At the PET-OMat-S (machine-learned potential) level, trigonal InNi₂CoSb in P3m1 shows an atomic volume of 16 A^3/atom.
According to DFT (r2SCAN), Ag3PdAuSn in P1 has an atomic volume of 18 A^3/atom.
According to DFT (PBEsol), orthorhombic PbTa₃ in Cmmm has an atomic volume of 19 A^3/atom.
At the PET-OMat-S (machine-learned potential) level, orthorhombic Al₃PtTi₂ in Cmmm shows an atomic volume of 16 A^3/atom.
At the hybrid DFT (HSE06) level, cubic GaAgFr₂F₆ in Fm-3m (ε_biax = +0.75% in the (111) plane) shows an atomic volume of 18 A^3/atom.
At the DFT (LDA) level, Cd3Zn3S4Se2 in P3m1 shows an atomic volume of 22 A^3/atom.
At the DFT (PBEsol) level, BaHgSn in P-6m2 shows an atomic volume of 33 A^3/atom. In experiments on BaHgSn (P63/mmc), the volume is 33.17 Å³/atom (diffraction).
According to GFN1-xTB (tight binding), Ga2PAs in C2/m has an atomic volume of 24 A^3/atom.
At the DFT (r2SCAN) level, orthorhombic HgCdMg₂SSe₃ in Amm2 shows an atomic volume of 27 A^3/atom.
According to DFT (PBEsol), Ca2NI in P63/mmc (at 1.5 GPa) has an atomic volume of 21 A^3/atom.
According to AM05, tetragonal GaPt₂CdBa in I-4m2 has an atomic volume of 22 A^3/atom.
According to AM05, W2GaC in P63/mmc (at 4.5 GPa) has an atomic volume of 13 A^3/atom.
According to DFT (r2SCAN), triclinic GaAlIn₄P₄Sb₂ in P1 has an atomic volume of 27 A^3/atom.
At the PET-MAD-S 1.6 (machine-learned potential) level, hexagonal Ba₂Zn₂SiSn in P-6m2 shows an atomic volume of 29 A^3/atom.
According to PET-OMat-S (machine-learned potential), tetragonal Al₃As₂Sb in I-4m2 (ε_biax = -1.5% in the (001) plane) has an atomic volume of 25 A^3/atom.
According to DFT (PBEsol), monoclinic ZnMgO₂ in C2/m has an atomic volume of 10 A^3/atom.
At the DFT (PBEsol) level, monoclinic ScAlO₃ in P2₁/m shows an atomic volume of 11 A^3/atom. Measurements on ScAlO3 (Pnma) find a volume of 9.30 Å³/atom (293 K, diffraction).
According to revTPSS, hexagonal Ag₃SrSi₂ in P6/mmm has an atomic volume of 20 A^3/atom.
According to DFT (r2SCAN), orthorhombic KCs₃H₃Br in Pmmm has an atomic volume of 36 A^3/atom.
At the MACE-MPA-0 (machine-learned potential) level, tetragonal WCaO₄ shows an atomic volume of 14 A^3/atom. Experiment gives it a volume of 13.04 Å³/atom (298 K, diffraction).
At the r2SCAN+rVV10 level, tetragonal SnNiZr₄ in I422 shows an atomic volume of 21 A^3/atom.
At the DFT (PBEsol) level, monoclinic AuAgBa₂O₄ in C2/m shows an atomic volume of 17 A^3/atom.
At the DFT (PBEsol) level, BaCaSbF in P4/nmm shows an atomic volume of 29 A^3/atom.
According to DFT (PBEsol), Y3NiIn2Al3 in P-62m has an atomic volume of 21 A^3/atom.